Calculated properties

Substitutional Ni on the Co site in Co2 Hf1 (Fd-3m) (substituted fraction x = 1/16) was studied in DFT-r2SCAN (remark: doubtful: it includes the strain energy of another functional's geometry), where its substitution energy equals -0.1 eV.

Within DFT-PBE, C2 Ge1 Sn1 (R3m) is found to have a cell length a of 3.434 Å, a cell length c of 16.86 Å, a theoretical density of 6.232 g cm⁻³, a mean distance to the closest neighbouring atom of 2.042 Å and an average distance from Ge to its 4 nearest neighbors of 2.054 Å.

Ba2 N1(11-20) (R-3m) (d_slab = 9.8 Å) was studied in optB86b-vdW, where its D(E) averaged from about 0.2 eV below to about 0.2 eV above EF equals 0.442 states/eV per atom.

Within WC, a neutral native N interstitial in Ga1 N3 Sc1 Y1 (P3m1) (supercell of 24 atoms) (remark: doubtful) is found to have a total magnetic moment per cell of 0.000 μB and a maximum atom-resolved spin moment of 0.000 μB.

A sheet of Bi1 S3 Sb1 (R3m) (layer count 2) was studied in DFT (LDA), where its theoretical smallest direct gap equals 0.510 eV.

cubic RbBH4(001) (F-43m) (d_slab = 10.4 Å) was studied in PBE+D3, where its ionization potential equals 6.5 eV.

Within DFT-PBEsol, a neutral N vacancy (site 2 of 2) in β-Nb2N (P-31m) (supercell of 27 atoms) is found to have a D(E) averaged from about 0.4 eV below to about 0.4 eV above EF of 0.501 states/eV per atom.

A neutral H interstitial in Mg3B2O6 (Pnnm) (44-atom cell, from the pure elements) was studied in DFT-PBE (remark: doubtful: it includes the strain energy of another functional's geometry), where its defect formation enthalpy ΔHf equals 3.2 eV.

Within DFT-PBEsol, I1 N1 Sr2(11-20) (R-3m) (d_slab = 4.0 Å) is found to have a surface energy γ of 0.4 J m⁻².

Within PBE0@PBE, a sheet of S4 Se2 Zr3 (C2/m) (layer count 2) is found to have a conduction band minimum below the vacuum level of 4.6 eV.

A neutral N interstitial in V2NbN3 (P-6m2) (24-atom cell) was studied in DFT (LDA), where its D(E) averaged from about 0.4 eV below to about 0.4 eV above EF equals 0.313 states/eV per atom.

A sheet of Ge2 S3 Se3 Sn1 (P31m) (1L) was studied in HSE06@PBE (remark: doubtful), where its ionization potential equals 6.2 eV.

A (10-10) film of Ag1 Ge1 Ti1 (~12 Å thick, indexed on the ordered crystal's axes, outermost Ag replaced by Tl) was studied in DFT-r2SCAN, where its D(E) averaged from about 0.2 eV below to about 0.2 eV above EF equals 0.533 states/eV per atom, its spin polarization P close to the Fermi level equals 50.98 % and its maximum atom-resolved spin moment equals 0.864 μB.

The (11-20) surface of CdPb (P-6m2) (6.8 Å film) was studied in DFT-PBEsol, where its surface energy γ equals 0.3 J m⁻².

Within optB88-vdW, Re substituting for Mo in TaMoS4 (P-6m2) (1 in 4) is found to have a D(E) averaged from about 0.4 eV below to about 0.4 eV above EF of 0.428 states/eV per atom.

C2 Si5 Sn1 (Amm2) was studied in GFN1-xTB (tight binding), where its Debye temperature (elastic) equals 428.7 K.

Within DFT-PBEsol, the (11-20) surface of AgAuIn2O4 (P-6m2) (6.6 Å film) is found to have a workfunction of 4.7 eV.

Fe2 Ni1 W2 (Cmmm) was studied in DFT-PBEsol, where its formation energy equals 0.1 eV/atom.

Within HSE06@PBE, Ga1 In5 P6 (P31m) is found to have a theoretical energy gap of 1.2 eV.

Al1 In1 P1 Sb1 (R3m) was studied in DFT-PBE, where its formation energy equals -0.2 eV/atom.

Sb substituting for Te in CdBeSeTe (P3m1) (1 in 9) was studied in DFT (LDA) (remark: doubtful: it includes the strain energy of another functional's geometry), where its substitution energy equals 1.7 eV.

Within PBE+D3(BJ), a sheet of Bi1 Sb1 Se3 (Cm) (1L) is found to have a cleavage energy Ecl of 0.4 J m⁻².

Within DFT-PBEsol, Cs1 F6 K1 Mg2 (Fm-3m) is found to have a formation energy of -3.3 eV/atom.

Experiment gives bulk ZnSe (wurtzite, P63mc) a band gap of 2.79 eV (0 K). The (10-10) surface of wurtzite ZnSe (P63mc) (7.0 Å film) was studied in HSE06@PBE, where its theoretical smallest direct gap equals 2.751 eV.

Within rev-vdW-DF2, substitutional Bi on the Se site in Mo1 Se1 Te3 W1 (P3m1) (substituted fraction x = 1/4) is found to have a substitution energy of 1.8 eV.

Within DFT (LDA), B11 TiCu(001) (d_slab = 17.5 Å) is found to have a D(E) averaged from about 0.2 eV below to about 0.2 eV above EF of 0.976 states/eV per atom.

A neutral S-on-Se antisite in a sheet of Ge2SSe (32-atom cell) was studied in DFT-HSE06, where its theoretical widest DOS gap near the Fermi level EF equals 1.964 eV and its theoretical ε(lowest unoccupied) − ε(highest occupied) equals 1.964 eV.

Within HSEsol, a neutral S vacancy in a sheet of SnS2 (36-atom cell) is found to have a theoretical widest DOS gap near the Fermi level EF of 1.364 eV and a theoretical ε(lowest unoccupied) − ε(highest occupied) of 1.364 eV.

Within HSE06@PBE, a sheet of NaLiNb2Br12 (Pc) (1 layer) is found to have a conduction band minimum below the vacuum level of 4.6 eV.

As measured, bulk SiO2 (P42/mnm) has an optical gap of 8.75 eV (single crystal, 290 K, optical absorption threshold). The (100) surface of alpha-cristobalite SiO2 (P41212) (5.0 Å film) was studied in DFT-HSE06, where its theoretical smallest direct gap equals 7.649 eV.

Within MACE-MPA-0 (machine-learned potential), a neutral Ru vacancy in Ba3 Ca1 O9 Ru2 (P-3m1) (30-atom supercell, elemental reference states) is found to have a defect formation enthalpy ΔHf of 6.9 eV.

Within PET-OMat-S (machine-learned potential), substitutional Mo on the W site in Nb1 Se4 W1 (P-6m2) (substituted fraction x = 1/4) (remark: doubtful: it includes the strain energy of another functional's geometry) is found to have a substitution energy of -0.4 eV.